When ordered Ta₀.₅Nb₀.₅S₀.₅Se₁.₅ (P3m1, trigonal) is calculated with PBE+D3(BJ), the lattice constant a is 3.395 angstrom and the lattice constant c is 24.37 angstrom.

We ran DFT (PBE) on a neutral F interstitial in ordered Ge₀.₃Si₀.₇ (Cm, monoclinic) (30-atom host supercell) (remark: doubtful) and found that its total spin magnetic moment of the cell is 0.499 μ_B and its maximum local spin moment is 0.072 μ_B.

We ran DFT (r2SCAN) on the (11-20) surface of Ge2Sn (P-3m1) (6.3 Å film, hydrogen-capped) and found that its electron affinity (EA) is 3.47 eV.

When In3GaSe3S (P3m1) (under -1.5% of biaxial strain in the (0001) plane (on the ordered crystal's own axes)) is calculated with DFT-LDA, the computed width of the largest electronic gap close to EF is 0.515 eV and the computed energy separation between the highest filled and lowest empty states is 0.515 eV.

When ordered AlAs₀.₂₅P₀.₇₅ (P4̄3m, cubic) is calculated with r2SCAN+D3(BJ), the harmonic mean of the directional hole effective masses is 0.336 m_0.

When a two-dimensional structure of Ge₂Al₂Se₅ (P3̄m1, trigonal) (2-layer slab) is calculated with DFT-LDA (remark: doubtful), the work function is 5.45 eV.

When ordered YGaAl₀.₅In₀.₅N₃ (P1, triclinic) is calculated with revPBE, the volume per atom is 14.4 Å3/atom.

We ran DFT-LDA on B4 MgO and found that its computed lowest direct bandgap is 3.379 eV. Experimentally, MgO (Fm-3m) has a band gap of 7.7 eV (approximate).

We ran DFT (PBEsol) on Bi replacing W (site 1 of 2) in a sheet of W₂MoS₆ (25% Bi doping) and found that its work function is 5.58 eV.

When the (112̄0) InGa₂AsSb₂ surface (P3m1, trigonal) (8.8 Å thick film) is calculated with DFT (PBE), the ionization potential (IP) is 4.69 eV.

We ran DFT (PBEsol) on ordered Zn₀.₅Cd₀.₅Te (I4̄2d, tetragonal) and found that its computed lowest direct bandgap is 0.885 eV.

We ran DFT (r2SCAN) on the (001) rock-salt InN surface (4.7 Å thick film) (remark: doubtful) and found that its work function is 4.30 eV.

When CoAgAl₂ (P4/mmm, tetragonal) is calculated with DFT (PBEsol), the total magnetic moment per atom is 0.12 μB per atom.

We ran DFT-LDA on the (010) ordered GeS₀.₅Te₀.₅ surface (Cm, monoclinic) (10.0 Å thick film) and found that its specific surface energy is 0.47 J/m^2.

When La4AsN3 (Pm-3m) is calculated with RPBE, the formation energy from the elements is -1.14 eV per atom.

When ordered KTa₀.₅Nb₀.₅O₃ (I4mm, tetragonal) is calculated with DFT (PBEsol), the density is 5.845 g/cc, the ⟨dNN⟩ is 2.120 angstrom, the lattice constant a is 5.632 angstrom, the lattice constant c is 8.025 angstrom, the average distance from Nb to its 6 nearest neighbors is 1.996 angstrom and the average distance from Ta to its 6 nearest neighbors is 1.999 angstrom.

When Pt12PdAu2 (C2/m) is calculated with DFT (PBEsol) (remark: doubtful), the N(E) within ~0.4 eV of EF is 1.296 states/eV per atom.

When rutile-type SiO₂ (with +1.5% equibiaxial strain applied parallel to (001)) is calculated with DFT (PBE), the computed width of the largest electronic gap close to EF is 5.077 eV and the computed energy separation between the highest filled and lowest empty states is 5.077 eV. Experiment gives unstrained SiO2 (P42/mnm) an optical gap of 8.75 eV (single crystal, 290 K, optical absorption threshold).

When Ta replacing Ge in ordered Ge₀.₅Si₀.₅O₂ (Cmmm, orthorhombic) (sublattice concentration 1/4) is calculated with AM05, the total spin magnetic moment of the cell is 0.969 μ_B and the maximum local spin moment is 0.632 μ_B.

When zincblende MgTe is calculated with DFT (PBE), the mean clamped-ion dielectric constant is 5.495, the orientationally averaged refractive index in the long-wavelength limit is 2.344 and the birefringence Δn (ne − no) is 0.000.

When fcc Rh is calculated with PBEsol+D3(BJ)-ATM, the B0 is 316 GPa. Measurements on it find a bulk modulus of 270.4 GPa (measurement temperature between 1 and 300 K).

When the (110) β-ZrSi surface (Cmcm, orthorhombic) (3.5 Å thick film) is calculated with DFT (PBEsol), the ⟨dNN⟩ is 2.544 angstrom, the film thickness (nucleus to nucleus) is 2.009 angstrom and the smallest interatomic separation is 2.450 angstrom.

When the (11-20) surface of HfMoN2 (P-6m2) (7.4 Å film) is calculated with DFT (PBEsol), the N(E) within ~0.2 eV of EF is 0.669 states/eV per atom.

We ran PW91 on the (112̄0) TiSiC₂ surface (P3m1, trigonal) (8.1 Å thick film) and found that its electron affinity (EA) is 3.37 eV.

We ran WC on Ca₂Sc₂CP₂ (P6̄m2, hexagonal) and found that its N(E) within ~0.4 eV of EF is 0.236 states/eV per atom.

When ordered Sc₀.₅Al₀.₅N (P4/mmm, tetragonal) is calculated with r2SCAN+rVV10, the volume per atom is 10.0 Å3/atom.

When a sheet of HfSTe (P63mc) (3 layers) is calculated with DFT (r2SCAN) (remark: doubtful), the ionization potential (IP) is 5.45 eV.

When a neutral O interstitial in α-Al₂O₃ (R3̄c, rhombohedral) (40-atom host supercell) is calculated with DFT (PBEsol), the maximum change in position of a host atom is 0.732 angstrom.

We ran DFT (PBEsol) on Zr4Nb2SiCN4 (Cm) and found that its volume per atom is 13.5 Å3/atom.

We ran SevenNet-l3i5 (machine-learned potential) on Be₄La₂YScO₁₀ (P1, triclinic) and found that its formation energy from the elements is -3.08 eV per atom.

We ran optB88-vdW on a two-dimensional structure of CdGeBrCl₅ (remark: doubtful) and found that its electron affinity (EA) is 5.16 eV.

We ran HSE06@PBE on a (110) film of MgZnO2 (about 8 Å thick ({100} on the underlying cubic axes), with Sn for the outermost Zn) and found that its computed lowest direct bandgap is 3.776 eV.